Computed values

Crystal, Symmetry, lab value, Functional, Result
Hg3GaOF7, "P3m1, #156", -, r2SCAN+D4, net magnetic moment 0.00 μB/atom
Rb2Cu2TiS4, "P42/mcm, #132", band gap 2.19 eV (optical absorption), DFT-HSE06, theoretical band gap 2.63 eV
La2LuTl, P4/mmm, -, DFT-r2SCAN, volume 30.5 Å³/atom
AgAuS, "C2/m, #12", -, DFT-PBEsol, net magnetic moment 0.00 μB/atom